Simulation summary

Compound & Space group & System & experimental value & Method & Result \\
\hline
scheelite-type NaO4I & I41/a & - & volume 14.18 Å³/atom (diffraction) & SevenNet-0 (machine-learned potential) & atomic volume 15.1 A^3/atom \\
AgAuGa$_{4}$ & No. 31 & - & - & PET-OMat-S (machine-learned potential) & E$_{f}$ -0.06 eV atom⁻¹ \\
As$_{2}$In$_{6}$P$_{3}$Sb & No. 157 & biaxially strained by +1% in the (0001) plane & - & PBEsol0 & computed E$_{g}$ (direct) 0.421 eV \\
AlAs$_{2}$Ga$_{2}$P & No. 119 & biaxially strained by -1.2% in the (100) plane & - & GGA-PBEsol & atomic volume 21.5 A^3/atom \\
Si$_{4}$Ti$_{2}$VZr & No. 25 & - & - & r²SCAN & atomic volume 15.4 A^3/atom \\
S$_{3}$SeZn$_{4}$ & No. 156 & +3.6% [0001]/[1-100] shear strain & - & PET-OMAD-S (machine-learned potential) & energy relative to the unstrained structure 2.172 meV per atom; tangential stress 0.972 GPa \\
C$_{2}$TiW & No. 187 & - & - & PET-OMat-S (machine-learned potential) & atomic volume 12.1 A^3/atom \\
GaInSSe & - & isolated sheet, isotropic in-plane strain of +0.5% & - & r²SCAN & energy relative to the unstrained structure 0.366 meV per atom; average in-plane stress (tensile positive) 0.453 N/m; m$_{h}$* (harmonic average over directions) 2.796 m₀ \\